First-principles data

crystal  symmetry  case  measured  theory  remark  result
La3Ge2  R-3  -  -  DFT (r2SCAN)  -  bulk modulus B0 52 GPa
NaAlSe2  I4/mcm  -  -  DFT (r2SCAN)  -  net spin moment 0.0 μB per atom
Co2Ir3Zn3(0001) surface  P-6m2  slab: large  -  DFT (r2SCAN)  -  energy of nitrogen adsorption with the regularized-restored SCAN (r²SCAN) functional -0.74 eV; energy of oxygen adsorption with the regularized-restored SCAN (r²SCAN) functional -0.09 eV; E_ads(N) − E_ads(O) (r2SCAN) -0.65 eV
tin tungstate  P2_13  -  SnWO4 (Pnna): volume 13.65 Å³/atom (diffraction)  r2SCAN+U+rVV10  -  cell volume per atom 16 Å³ per atom
CaMgCdAs2  P3m1  -  -  DFT (r2SCAN)  -  net spin moment 0.0 μB per atom
Na2PtCuAl4Si2  I4/mmm  -  -  DFT (r2SCAN)  -  cell volume per atom 18 Å³ per atom
LiZnBeAlS4  Pc  -  -  DFT (r2SCAN)  -  hole self-trapping energy 0.12 eV; single-particle level of the hole polaron measured from the VBM 0.93 eV
Hf2SiC  P6_3/mmc  -  -  DFT (r2SCAN)  -  bulk modulus B0 172 GPa
AlSi3C3N  P3m1  B on C's site  -  the study of a defect (r2SCAN, against HSE06's band edges, with one trapped carrier's self-interaction removed)  -  defect formation energy for a midgap Fermi level, minimized over the allowed atomic chemical potentials 1.16 eV
Rh2In3Sb  I-4m2  -  -  DFT (r2SCAN)  -  calculated bandgap 0.0 eV
Sr2SnSe3  C2/c  -  -  DFT (r2SCAN)  -  cell volume per atom 30 Å³ per atom
MgGe2Si6Se2  P-3m1  -  -  hybrid DFT (HSE06)  -  calculated bandgap 1.2 eV
BaSr2La3Te6  P-4m2  -  -  DFT-PBEsol  -  E_f -1.6 eV atom⁻¹
Ba16V7MoF48  P-1  -  -  r2SCAN+U  -  bulk modulus B0 38 GPa
Zr3Pt2N2  R-3m  -  -  DFT (r2SCAN)  -  volumetric mass density 10.89 g/cc; decomposition energy (negative if stable) 285 meV/atom; cohesive energy Ec 6.76 eV atom⁻¹; N(EF) 0.30 per eV per atom
rhombohedral praseodymium aluminate  -  -  -  hybrid DFT (HSE06)  -  bulk modulus calculated with the HSE06 hybrid functional 204 GPa; HSE06 shear modulus G 125 GPa; HSE06 Young's modulus 311 GPa
LiZrNbN3(010) surface  Cmcm  -  -  DFT-PBEsol  -  surface energy 1.0 J/m²
LiMg2RhF8  P-421m  -  -  DFT (r2SCAN)  -  volumetric mass density 3.90 g/cc; cohesive energy Ec 4.49 eV atom⁻¹
Tl23Cu8MoBr48  P1  -  -  r2SCAN+U+rVV10  -  volumetric mass density 6.35 g/cc; decomposition energy (negative if stable) 30 meV/atom
SrPdF6  R-3  -  -  DFT (r2SCAN)  -  volumetric mass density 5.05 g/cc; cohesive energy Ec 3.95 eV atom⁻¹
Sc7InGa2S12  P-1  -  -  r2SCAN+rVV10  -  bulk modulus B0 44 GPa
HfTa3Ni2(100) surface  Fmm2  ISPIN = 1  -  DFT (r2SCAN)  -  surface energy 2.7 J/m²
Zr3Nb2MnGe3  Immm  -  -  DFT (r2SCAN)  -  highest magnetic moment on any atom 3.50 Bohr magnetons; μ_0M_s 0.02 T; modulus of the electron spin polarization P(EF) 1 %; E(lowest non-FM order) − E(FM) -97 meV per magnetic atom
LiMgAs(111) surface  F-43m  -  -  r2SCAN+rVV10  may be polar  surface energy 0.8 J/m²
KMn15S15Cl  Cm  -  -  DFT (r2SCAN)  -  volumetric mass density 3.23 g/cc; decomposition energy (negative if stable) 64 meV/atom; cohesive energy Ec 4.09 eV atom⁻¹
FeSn2  I4/mcm  (312) surface  -  DFT (r2SCAN)  -  surface energy 0.9 J/m²
YCo2B2  I4/mmm  -  -  DFT (r2SCAN)  -  volumetric mass density 6.46 g/cc; decomposition energy (negative if stable) -48 meV/atom; cohesive energy Ec 5.72 eV atom⁻¹; N(EF) 0.30 per eV per atom
scheelite-type lutetium arsenate  -  -  -  hybrid DFT (HSE06)  -  calculated Eg^dir 5.82 eV
K2Zn2ZrS5  Cmcm  -  -  DFT (r2SCAN)  -  bulk modulus B0 35 GPa
La3Be2B4(10-11) surface  P-3m1  -  -  r2SCAN+rVV10  -  work function φ 2.7 eV
Ba2ThTe4  I-42d  -  -  r2SCAN+rVV10  -  shear modulus of elasticity 24 GPa; Young's modulus of elasticity 61 GPa
LuCuO3  Cmcm  -  -  r2SCAN+U+rVV10  -  volumetric mass density 8.42 g/cc; N(EF) 0.356 per eV per atom